Computed values

Within DFT-PBEsol, HfMo$_3$N$_6$W$_2$ (P$\bar{3}$m1, trigonal) (biaxially strained by +0.75% in the (11$\bar{2}$0) plane) is found to have a density of states within about 0.4 eV of the Fermi level of 0.401 states/eV per atom, an energy relative to the unstrained cell of 2.540 meV/atom and a mean in-plane stress, positive in tension of 5.566 GPa. Within DFT-PBEsol, CoCuTa (Cmcm, orthorhombic) ([001]–[010] shear strain: +1.5%) is found to have a density of states within about 0.4 eV of the Fermi level of 1.197 states/eV per atom, a spin polarisation near the Fermi level of -3.26 %, a largest spin moment on one atom of 0.779 μB, an energy relative to the unstrained cell of 0.710 meV/atom and a shear stress of 1.196 GPa. Within DFT-PBE, CoZn (P6/mmm, hexagonal) (AFM, alternating (0001) planes) is found to have a density of states within about 0.4 eV of the Fermi level of 0.832 states/eV per atom, a largest spin moment on one atom of 1.391 μB and an energy relative to the ferromagnetic start of 11.75 meV per Co atom. Within DFT-PBEsol, ThFe4Al8 (I4/mmm) (+1.5% uniaxial strain along [110]) is found to have a density of states within about 0.4 eV of the Fermi level of 0.583 states/eV per atom, a spin polarisation near the Fermi level of -28.52 %, a largest spin moment on one atom of 1.412 μB, an energy relative to the unstrained cell of 2.201 meV/atom and a uniaxial stress, positive in tension of 3.175 GPa. In experiments on unstrained ThFe4Al8 (I4/mmm), the ordered moment is 1 μB (powder, for Fe, 1.5 K, neutron diffraction). Within DFT-r2SCAN, Sn (Pm-3m) is found to have a density of states within about 0.4 eV of the Fermi level of 0.533 states/eV per atom. Within DFT-PBEsol, CN$_2$Nb$_6$ (P$\bar{3}$1m, trigonal) (P$\bar{3}$1m-ordered, unlike-pair fraction 67%) is found to have a density of states within about 0.4 eV of the Fermi level of 0.373 states/eV per atom and an energy relative to the P312 order of 15.04 meV/atom. Ti3O5 (C2/m) (-0.5% biaxial strain in the (100) plane) was studied in SCAN (remark: doubtful), where its density of states within about 0.4 eV of the Fermi level equals 0.383 states/eV per atom. Within DFT-PBEsol, Nb$_4$SiW (P4/mcc, tetragonal) (lattice fixed to that of Nb$_4$FeSi) is found to have a density of states within about 0.4 eV of the Fermi level of 0.941 states/eV per atom.